r2SCAN+U predicts that h-indium manganite (P6₃cm) (remark: the magnetic order is undecided) has a largest local moment of 3.27 Bohr magnetons, a magnetization of 0.27 T and a FM stabilisation energy against the most favourable competing order of -39 meV per magnetic atom. Experimentally, it has an ordered moment of 3.25 μB (for Mn, at 1.5 K, by neutron diffraction, on a powder).

r²SCAN predicts that Hf₂AlN MAX phase (P6₃/mmc) has a ΔHf of -1.19 eV/atom.

r²SCAN gives GdMgPd (P6̄2m) (face: (0 0 1)) a surface energy of the most stable (001) termination of 1.03 J m⁻².

r2SCAN+rVV10, against HSE06's band edges predicts that an O vacancy in Ba₂HfO₄ (I4/mmm) has a defect donor level below the conduction band edge of 0.73 eV and a trap depth of the deepest defect level, relative to the nearest band edge of 2.10 eV.

r²SCAN gives B20 manganese silicide a mean atomic volume of 11.8 Å3/atom. Measurements on it find a volume of 11.84 Å³/atom (diffraction).

r2SCAN+rVV10 gives Cu₁₆Mg₇MnSn₈Te₃₂ (I4̄2m) a calculated Eg of 0.31 eV.

HSE06 with spin-orbit coupling gives Ca₃Mg₂Cu₂P₄ (P3̄m1) a calculated Eg of 0.95 eV.

r2SCAN+rVV10 gives Sc₅Te₂ (C2/m) (remark: the magnetic order is undecided) a magnetization M of 0.26 μ_B/atom.

evGW0 predicts that Na2CN2 (C2/m) has a calculated Eg of 6.55 eV.

the Wannier-Mott model (on r2SCAN's masses and permittivity) predicts that hexagonal chromium disilicide (remark: by the Wannier-Mott model) has a calculated excitonic binding energy entering the optical bandgap of 0.02 eV.

r²SCAN gives Mn₂Fe₃Ge (P6₃/mmc) (remark: the magnetic order is undecided) a magnetization M of 2.40 μ_B/atom.

HSE predicts that CaAs₂P (P1̄) has a calculated Eg of 0.26 eV.